{"formula": "Sn2Si5C2Ge5", "sg": "R3m, #160", "case": "-1% uniaxial strain along [0001]", "xc": "r2SCAN", "electronic DOS in a window of about ±0.4 eV centered on the Fermi energy [states/eV per atom]": 0.091}
{"formula": "Rb4Co7Ge2", "sg": "R-3m, #166", "xc": "PBE", "maximum atom-resolved spin moment [μ_B]": 1.830}
{"formula": "InY6Li", "sg": "P-6m2, #187", "xc": "PBE", "electronic DOS in a window of about ±0.2 eV centered on the Fermi energy [states/eV per atom]": 1.461, "polycrystalline shear modulus in the Voigt-Reuss-Hill approximation [GPa]": 20.10, "E_VRH [GPa]": 51.52, "elastic tensor component C11 [GPa]": 66.59, "elastic tensor component C12 [GPa]": 31.83, "elastic tensor component C13 [GPa]": 22.52}
{"formula": "NaLiS", "sg": "P63/mmc", "xc": "PET-OMAD-S+D3(BJ) (machine-learned potential)", "remark": "without LO-TO splitting", "ω_max(Γ) [cm⁻¹]": 464}
{"formula": "AlInSb2", "sg": "P-4m2, #115", "xc": "HSE06@PBE", "theoretical minimum vertical band gap [eV]": 1.343}
{"formula": "FePt2Ni9", "sg": "P4/mmm", "xc": "PBEsol", "a-axis lattice constant [Å]": 3.566, "length of lattice vector c [Å]": 10.67, "density ρ [g/cm3]": 11.92, "mean NN distance [Å]": 2.486, "shortest bond length from Pt to its first coordination sphere [Å]": 2.522, "maximum distance from Pt to its first-shell neighbors [Å]": 2.571}
{"formula": "SnSiC2", "sg": "P6_3mc, #186", "case": "-1.5% uniaxial strain along [0001]", "xc": "GW (G0W0@PBE)", "theoretical minimum vertical band gap [eV]": 3.019}
{"formula": "Ba2ZrSnO6", "sg": "Fm-3m, #225", "case": "on the lattice of Ba2TiSnO6", "xc": "mBJ", "remark": "doubtful", "directional harmonic mean hole mass ⟨1/mh*⟩⁻¹ [mₑ]": 1.259}
{"formula": "LiLaMo2O8", "sg": "I-4, #82", "case": "at 4 GPa", "xc": "PBEsol", "theoretical bandgap [eV]": 3.44}
{"formula": "CuPt-ordered In2PAs", "sg": "R3m", "case": "+1% uniaxial strain along [0001]", "xc": "LDA", "min. optical phonon freq. at Γ (imag. as negative) [cm⁻¹]": 47.74}
{"formula": "soda niter (NaNO3)", "case": "+0.75% biaxial strain in the (0001) plane", "xc": "HSE06@PBE", "theoretical bandgap [eV]": 5.20}
{"formula": "Sc2PN", "sg": "P4/mmm", "xc": "PBE", "average volume per atom [A^3/atom]": 15.3}
{"formula": "V2Te3", "sg": "R-3, #148", "case": "+2% biaxial strain in the (0001) plane", "xc": "PBE", "average volume per atom [A^3/atom]": 25.6}
{"formula": "MgSiP2", "sg": "P3m1, #156", "xc": "PBE", "a-axis lattice constant [Å]": 3.888, "length of lattice vector c [Å]": 6.633, "density ρ [g/cm3]": 2.187, "mean NN distance [Å]": 2.288, "expt.": "MgSiP2 (chalcopyrite, I-42d): density = 2.3 g/cm³ (298 K, X-ray)"}
{"formula": "Ni3Al4", "sg": "C2/m, #12", "case": "-0.5% uniaxial strain along [010]", "xc": "PBEsol", "maximum distance from Al to its first-shell neighbors [Å]": 2.486}
{"formula": "CrOBr", "case": "2D form", "xc": "PBE+U", "magnetic moment [μB per atom]": 1.00}
{"formula": "InGa3Al4N8", "sg": "Pm, #6", "xc": "PBE", "remark": "doubtful: it includes the strain energy of another functional's geometry", "formation energy [eV atom⁻¹]": -0.94}
{"formula": "Si3Ge2Sn", "sg": "P3m1, #156", "case": "+1.5% uniaxial strain along [1-100]", "xc": "PBEsol", "mean ε_trans [%]": -0.341}
{"formula": "L10 FePt", "sg": "P4/mmm", "case": "+1.6% biaxial strain in the (001) plane", "xc": "PBE", "electronic DOS in a window of about ±0.2 eV centered on the Fermi energy [states/eV per atom]": 0.714, "average Fermi velocity [10⁵ m/s]": 4.561, "spin polarization ratio near the Fermi energy [%]": -47.63, "maximum atom-resolved spin moment [μ_B]": 2.989, "avg. in-plane stress (+ = tension) [GPa]": 4.085, "expt.": "FePt (P4/mmm): ordered moment = 2.8 μB (for Fe, by neutron diffraction, on a bulk sample)"}
{"formula": "Ta2Ni3Si", "sg": "P6_3/mmc, #194", "xc": "PBE", "magnetic moment [μB per atom]": 0.00}
{"formula": "CdAl2Te4", "sg": "Fd-3m, #227", "xc": "PBE", "bulk modulus B [GPa]": 47}
{"formula": "Ga3PAs2", "sg": "P6_3mc, #186", "xc": "LAK", "theoretical minimum vertical band gap [eV]": 1.542}
{"formula": "YTaO4", "sg": "P2_1, #4", "case": "+0.5% biaxial strain in the (010) plane", "xc": "HSE06@PBE", "theoretical minimum vertical band gap [eV]": 5.252, "expt.": "unstrained YTaO4 (C2/c): band gap = 5.0 eV (transmittance)"}
{"formula": "Hg2TeS", "sg": "P4/mmm, #123", "case": "at 1 GPa", "xc": "PBE", "electronic DOS in a window of about ±0.2 eV centered on the Fermi energy [states/eV per atom]": 0.487, "average Fermi velocity [10⁵ m/s]": 6.446}
{"formula": "B2NAs", "sg": "P3m1", "case": "on the lattice of B2NP", "xc": "LAK", "electronic DOS in a window of about ±0.4 eV centered on the Fermi energy [states/eV per atom]": 0.208}
{"formula": "ZrSnS2Se2", "sg": "P3m1", "xc": "PBE0", "theoretical minimum vertical band gap [eV]": 2.289}
{"formula": "PbTe", "case": "2D form, on the lattice of SnTe", "xc": "HSE06@PBE", "theoretical bandgap [eV]": 1.39}
{"formula": "TiTaSiGe", "sg": "Pmm2, #25", "case": "-2% uniaxial strain along [010]", "xc": "PBEsol", "electronic DOS in a window of about ±0.2 eV centered on the Fermi energy [states/eV per atom]": 0.474, "energy relative to the unstrained structure [meV atom⁻¹]": 1.723, "uniaxial tensile stress (negative in compression) [GPa]": -2.154}
{"formula": "CuBi", "sg": "R-3m, #166", "xc": "PBEsol", "electronic DOS in a window of about ±0.2 eV centered on the Fermi energy [states/eV per atom]": 0.457, "average Fermi velocity [10⁵ m/s]": 12.03}
{"formula": "murdochite-type Mg6MnO8", "xc": "PBEsol", "magnetic moment [μB per atom]": 0.20}
{"formula": "Ba3MgNb2O9", "sg": "P-3m1, #164", "case": "at 7.5 GPa", "xc": "GLLB-SC", "electron effective mass [mₑ]": 0.87}
{"formula": "HfZr2AlN4", "sg": "Pmm2", "xc": "r2SCAN", "density ρ [g/cm3]": 8.275, "mean NN distance [Å]": 2.161, "a-axis lattice constant [Å]": 3.105, "b lattice parameter [Å]": 4.478, "length of lattice vector c [Å]": 6.409, "mean Al-site bond distance (CN = 6) [Å]": 2.129}